wurtzite boron phosphide, uniaxially strained by -2.4% along [0001] by r2SCAN => minimum optical phonon frequency ω$_{min}$ at the Γ point (imaginary modes negative) 216.8 cm⁻¹, average high-frequency dielectric constant 8.656, isotropically averaged refractive index n(λ → ∞) 2.942, linear birefringence (e-ray index minus o-ray index) 0.043; vs measured: unstrained BP (F-43m): refractive index = 2.98 (single crystal, Brewster angle at 778 nm); unstrained BP (zinc-blende, F-43m): electronic permittivity = 8.2